Computed values

Formula; Space group; System; measured; Theory; Remark; Result
Ti2CoGa3; P63/mmc; (10-10) surface, 13.0 Å film; -; r²SCAN+rVV10; -; net magnetic moment 0.5 μB/atom
PbHg4Se5; Imm2, orthorhombic; (100) facet, 8.8 Å film; -; DFT-LDA; -; electron affinity 4.1 eV
L12 MnPt3; Pm-3m; Ni substituting for Mn, 1 in 8; -; r²SCAN; -; "density of states within about 0.4 eV of the Fermi level 0.740 states/eV per atom; largest spin moment on one atom 3.986 μB"
ordered Cd0.75Hg0.25S0.5Te0.5; P3m1, trigonal; (11-20) facet, 6.5 Å film; -; HSE; -; computed smallest direct gap 2.324 eV
SrCu2As2; P4/nmm, tetragonal; (100) facet, 8.5 Å film; bulk SrCu2As2 (I4/mmm): band gap 0 eV (metallic, no gap); HSE12s; -; computed band gap 0.0 eV
AuAsTe; Cm, monoclinic; (010) facet, 8.0 Å film; -; HSE03+SOC; -; computed band gap 0.0 eV
ordered InP0.125As0.875; Amm2, orthorhombic; -; -; r²SCAN+rVV10; -; "computed widest gap near the Fermi level 0.235 eV; computed gap between filled and empty levels 0.235 eV"
Ga5As2Sb3; Cm; neutral Ga vacancy (site 2 of 5), 30-atom cell; -; GGA-PBEsol; doubtful: it relaxed to a cell whose proportions differ from the given one's by over 8%; density of states within about 0.4 eV of the Fermi level 0.288 states/eV per atom
CrIr3; Pm-3m; Ni substituting for Ir, 8.33% Ni; -; OFR2; -; "density of states within about 0.4 eV of the Fermi level 0.767 states/eV per atom; spin polarisation near the Fermi level 38.67 %; net spin moment of the cell 5.366 μB; largest spin moment on one atom 1.937 μB"
SnGe3Si3C; Pm, monoclinic; -; -; GGA-PBEsol; -; computed band gap 0.0 eV
TiRhCo2; P4/mmm, tetragonal; V_Ti^{×}, 32-atom cell, from the pure elements; -; r²SCAN; doubtful: the cells may be in different spin or electronic states, so their differences needn't come from the stated change; formation energy 0.3 eV
Cd2OSe; Pnma, orthorhombic; (100) facet, 9.0 Å film; -; HSE03; -; ionization energy 5.1 eV
MgBeSi2As3P; P1, triclinic; -; -; optB86b-vdW; doubtful: it includes the strain energy of another functional's geometry; energy of mixing from MgBeSi2As4 and MgBeSi2P4 in the I-4 structure 2.938 meV/atom
TiNiCuAl; F-43m, cubic; -; -; r²SCAN+rVV10; -; "density of states within about 0.2 eV of the Fermi level 0.479 states/eV per atom; mean Fermi velocity 3.310 10⁵ m/s"
Ca3Cu7Zn2; C2/m, monoclinic; V_Cu^{×} (7-fold site), 36-atom cell; -; HSE; -; density of states within about 0.4 eV of the Fermi level 0.372 states/eV per atom
V2Ru; P-3m1, trigonal; Vac_V^{×} (next to 5 Ru and 9 V), 36-atom cell, V-rich; -; SevenNet-0 (machine-learned potential); -; formation energy 1.7 eV